Computed values

Q: What does DFT (r2SCAN) give for orthorhombic HfZr7Si10Se2 (Amm2)?
A: The bulk modulus is 129 GPa.

Task: estimate the DFT-PBEsol result for Ti2BeN (Cmcm).
Answer: net moment 0.0 μB/atom

Q: What does DFT (r2SCAN) give for the (11-20) surface plane of majindeite (Mg2Mo3O8)?
A: The ionization energy is 5.8 eV.

Q: What does hybrid DFT (HSE06) give for tetragonal Rb6Al3H4F11 (P-42m)?
A: The calculated least direct gap is 7.13 eV and the calculated band gap with spin-orbit coupling is 7.13 eV.

Q: What does DFT (r2SCAN) give for Ni21InB20 (Pm-3m)?
A: The energy of formation is -0.2 eV/atom.

Task: estimate the DFT (r2SCAN) result for CuIrO2 (R-3m).
Answer: energy of formation -0.6 eV/atom

Q: What does DFT (r2SCAN) give for orthorhombic Cs2Ba2TiNb2O10 (Amm2)?
A: The density is 5.83 g/cm³, the energy above competing phases is -1 meV/atom and the cohesive energy is 6.03 eV/atom.

Q: What does r²SCAN+rVV10 give for rhombohedral NaYS2 (sodium yttrium sulfide) (R-3m)?
A: The volume is 22 Å³/atom.
In the lab, it shows a volume of 22.49 Å³/atom (302 K, diffraction).

Q: What does DFT (r2SCAN) give for tetragonal BaTiN2 (P4/nmm)?
A: The density is 5.54 g/cm³, the energy above competing phases is -117 meV/atom and the cohesive energy is 5.59 eV/atom.

Q: What does DFT (r2SCAN) give for CaPd2Ga (Fm-3m)?
A: The energy of formation is -0.6 eV/atom.

Task: estimate the hybrid DFT (HSE06) result for monoclinic LiAgAuTaO4 (P2/c).
Answer: net moment 0.0 μB/atom

Q: What does DFT (r2SCAN) give for NaMn5Ir4As (P4/nmm)?
A: The bulk modulus is 108 GPa.

Task: estimate the DFT (r2SCAN) result for K2NiF4-type Ba2RuO4 (I4/mmm) (remark: the magnetic order is undecided).
Answer: net moment 0.3 μB/atom

Q: What does r²SCAN+rVV10 give for rhombohedral AlSiS3 (R-3)?
A: The barrier to sliding is 1.13 meV/Å².

Q: What does DFT (r2SCAN) give for monoclinic Hf3CoIrCuInSb2 (Pm)?
A: The volume is 18 Å³/atom.

Q: What does r²SCAN, against HSE06's band edges give for interstitial Cu (Cu_i) in orthorhombic BeSiN2 (beryllium silicon nitride) (Pmc2_1)?
A: The defect's donor level, below the conduction-band bottom is 1.29 eV, the defect's acceptor level, above the valence-band top is 5.45 eV and the defect's deepest level, from the nearer band edge is 1.29 eV.

Task: estimate the hybrid DFT (HSE06) result for Ca3PbSn4O12 (Pm).
Answer: calculated least direct gap 3.65 eV and calculated band gap with spin-orbit coupling 2.94 eV

Q: What does DFT (r2SCAN) give for monoclinic NH4SmI4 (P2/c)?
A: The volume is 30 Å³/atom.

Task: estimate the r²SCAN+rVV10 result for cubic HgIr2S4 (Fd-3m).
Answer: calculated band gap 1.1 eV

Task: estimate the DFT (r2SCAN) result for Cs8BaTi2O9 (P-1).
Answer: calculated band gap 2.1 eV

Q: What does DFT (r2SCAN) give for Zr5Ge3 (I4/mcm)?
A: The bulk modulus is 128 GPa.

Task: estimate the DFT (r2SCAN) result for CaYNiGa3 (P-4m2).
Answer: net moment 0.0 μB/atom

Task: estimate the DFT (r2SCAN) result for the (0001) surface plane of rhombohedral Ag2MgHf3Se8 (R-3m).
Answer: surface energy 0.3 J/m2

Q: What does r²SCAN+rVV10 give for Bi2Ge3Te6 (R-3m)?
A: The bulk modulus is 37 GPa.

Task: estimate the a hybrid's calculation of manganese's light (HSE06 ΔSCF on r²SCAN+U's structure, scaled to measurement) result for defect chalcopyrite cadmium aluminum sulfide.
Answer: energy of Mn²⁺'s emission 2.11 eV

Task: estimate the r²SCAN+rVV10 result for orthorhombic Mg2CdZn2Se5 (Imm2).
Answer: volume 25 Å³/atom

Q: What does r²SCAN+U give for the (112) surface plane of orthorhombic NiSeO4 (nickel(II) selenate) (Cmcm)?
A: The ionization energy is 8.0 eV.

Q: What does hybrid DFT (HSE06) give for CdHPO3 (R-3)?
A: The calculated band gap is 5.3 eV.

Q: What does DFT (r2SCAN) give for ErCoSi (Pnma)?
A: The volume is 16 Å³/atom.

Q: What does r²SCAN+rVV10 give for the (311) surface plane of InAs (indium monoarsenide)?
A: The surface energy is 0.8 J/m2.
As measured, InAs (F-43m) has a surface energy of 0.43 J/m² (single crystal, (110) face, indentation).

Q: What does r²SCAN+rVV10 give for hexagonal HgNb2Mo6P4Se8 (P-6m2) (spin polarisation off)?
A: The density is 6.20 g/cm³ and the cohesive energy is 4.83 eV/atom.

Task: estimate the DFT (r2SCAN) result for AuGa (P63/mmc) (no spin).
Answer: density 11.75 g/cm³, cohesive energy 3.26 eV/atom and states at Fermi level 0.315 per eV per atom